SrZn2F6 (space group P-31m), -1% [1-100] uniaxial strain by PET-MAD-S 1.6 (machine-learned potential) => volume 14 Å³/atom
MgZnSSe (space group P4/mmm) by WC => volume 18 Å³/atom
Cu2O (space group Fm-3m) by MACE-MPA-0 (machine-learned potential) => volume 12 Å³/atom; vs measured: Cu2O (Pn-3m): volume = 12.96 Å³/atom (diffraction)
hafnium disulfide (space group R-3m) by r²SCAN+D3(BJ) => volume 23 Å³/atom
Sc3RhIn3Si2 (space group P-62m) by PET-OMAD-S (machine-learned potential) => volume 19 Å³/atom
arsenic trioxide (space group P31c) by r²SCAN (remark: doubtful: two programs disagree under PBEsol) => volume 15 Å³/atom; vs measured: As2O3 (P21/c): volume = 16.56 Å³/atom (diffraction)
MgPtPd2 (space group P4/mmm), biaxially strained by -1% in the (001) plane by vdW-DF-cx => volume 15 Å³/atom
BaSrMo2O8 (space group Pm), biaxially strained by -1.6% in the (100) plane by PET-OMAD-S (machine-learned potential) => volume 16 Å³/atom
B3PAsSb (space group Imm2), P = 6 GPa by WC => volume 14 Å³/atom
YLuAt6 (space group Amm2) by PET-MAD-S 1.6+D3(BJ) (machine-learned potential) => volume 40 Å³/atom
TiTa2C2 (space group Immm) by GGA-PBEsol => volume 12 Å³/atom
Co3Pt6Cu2Ni (space group C2/m) by r²SCAN => volume 13 Å³/atom
C54 titanium disilicide (space group Fddd) by vdW-DF3-opt1 => volume 14 Å³/atom; vs measured: volume = 14.14 Å³/atom (diffraction)
MgGe2S2Se (space group Immm) by GGA-PBEsol => volume 20 Å³/atom
LiC2O2 (space group C2/m) by vdW-DF3-opt1 => volume 11 Å³/atom
Cs4Cu3Ag (space group Pmm2) by r²SCAN => volume 40 Å³/atom